First-principles data

According to revPBE, AuInTe2 (I4/mcm, #140) has a DOS within ~0.4 eV of E_F of 0.573 states/eV per atom. According to PET-OMat-S (machine-learned potential), TiCoAl2 (Pmn21, #31) has an E_form of -0.4 eV atom⁻¹. According to PBE+D3(BJ), ScSb3Se3Te3 (R3m) has a hole effective mass m_h* harmonically averaged over directions of 0.104 mₑ. At the DFT-PBEsol level, Pb2OF5 (C2/m, #12) shows an E_form of -1.8 eV atom⁻¹. At the DFT-PBE level, Mg3CdTe4 (P-43m, #215) (+2.25% shear, axes [001] and [110]) shows a calculated electronic band gap of 1.7 eV. When Mg3CdTe4 (alloy, F-43m) is measured, the band gap is 2.8 eV (film). At the SCAN level, strontium hafnate (SrHfO3) (Imma, #74) shows a calculated minimum direct band gap of 4.550 eV. Experiment gives SrHfO3 (Pnma) a band gap of 6.1 eV (film, spectroscopic ellipsometry). At the GFN1-xTB (tight binding) level, VTiCN (P4/mmm, #123) shows a lowest zone-center optical phonon frequency (negative if imaginary) of 234.7 cm-1. At the DFT-PBEsol level, AuGaS2 (C2/m, #12) shows a DOS within ~0.2 eV of E_F of 0.297 states/eV per atom and a Fermi velocity averaged over the Fermi surface of 5.639 10⁵ m/s.